DFT results

According to PBE, hexagonal Be₃AlPBi₂ (space group P-6m2, No. 187) (at a pressure of 4 GPa) has a volume of 18.9 Å³ per atom.
According to SevenNet-l3i5 (machine-learned potential), rhombohedral ZrMoN₂ (space group R-3m, No. 166) has a volume of 11.4 Å³ per atom.
According to PBE, rhombohedral Si₂CGe (space group R3m, No. 160) (under uniaxial strain of +0.5% in the [0001] direction) has a volume of 15.5 Å³ per atom.
According to PBE, TbCo9Si4 (space group I4/mcm) has a volume of 12.1 Å³ per atom. In the lab, it shows a volume of 12.43 Å³/atom (diffraction).
At the rigid-ion Morse (force field) level, orthorhombic Ba₂SnTiO₆ (space group Amm2, No. 38) (-0.5% equibiaxial strain in (001)) (remark: doubtful) shows a volume of 13.3 Å³ per atom.
At the PBE level, rhombohedral CdZnGe₂O₆ (space group R3, No. 146) shows a volume of 11.2 Å³ per atom.
At the PBE level, B32 LiIn shows a volume of 20.5 Å³ per atom. In the lab, LiIn (Fd-3m) shows a volume of 19.53 Å³/atom (diffraction).
At the PBE level, rhombohedral InGa₄P₅ (space group R3m, No. 160) (at a pressure of 0.5 GPa) shows a volume of 22.0 Å³ per atom.
At the PBEsol level, GdAu2 (space group P6/mmm) (at 3 GPa) shows a volume of 20.4 Å³ per atom.
According to PET-OMAD-S (machine-learned potential), trigonal TiCr₃Al₂C₂ (space group P3m1, No. 156) has a volume of 11.4 Å³ per atom.
According to PET-OMAD-S (machine-learned potential), 2H-zinc monosulfide has a volume of 19.2 Å³ per atom. As measured, ZnS (P63mc) has a volume of 19.81 Å³/atom (diffraction).
According to rigid-ion Morse (force field), monoclinic Ti₂GeSiO₈ (space group C2/m, No. 12) has a volume of 9.6 Å³ per atom.
At the vdW-DF-cx+U level, omeiite (OsAs₂) shows a volume of 17.1 Å³ per atom. In experiments on it, the volume is 16.82 Å³/atom (diffraction).
According to PET-OMat-S (machine-learned potential), tetragonal LaNi₂SnSi (space group I4mm, No. 107) has a volume of 18.6 Å³ per atom.
According to rigid-ion Morse (force field), rhombohedral MgZnO₂ (space group R-3m, No. 166) (-0.8% equibiaxial strain in (0001)) has a volume of 9.2 Å³ per atom.
According to PBE+D3, trigonal tin(IV) oxide (space group P-3m1, No. 164) has a volume of 14.0 Å³ per atom. In experiments on SnO2 (P42/mnm), the volume is 11.91 Å³/atom (diffraction).
At the r2SCAN level, tetragonal RuCoAl₂ (space group P4/mmm, No. 123) shows a volume of 12.4 Å³ per atom.
At the PBEsol level, orthorhombic AuGaSTe (space group Fmmm, No. 69) (at a pressure of 1 GPa) shows a volume of 20.9 Å³ per atom.
According to LDA, HfSc3 (space group P-6m2) has a volume of 21.8 Å³ per atom.
At the PBE level, monoclinic BaCaCd₄Sb₄ (space group P2/m, No. 10) shows a volume of 31.5 Å³ per atom.
According to PBE+U, hexagonal Gd₃Hf₂AuBi₃ (space group P6₃/mcm, No. 193) has a volume of 26.0 Å³ per atom.
At the PET-OMAD-S (machine-learned potential) level, W2MoSi6 (space group C222) (-1.5% uniaxial strain along [100]) shows a volume of 13.2 Å³ per atom.
According to r2SCAN+D3(BJ), hexagonal Ga₂TeSe (space group P6₃mc, No. 186) has a volume of 27.4 Å³ per atom.
According to PBE, TbMn4Al8 (space group I4/mmm) has a volume of 15.1 Å³ per atom.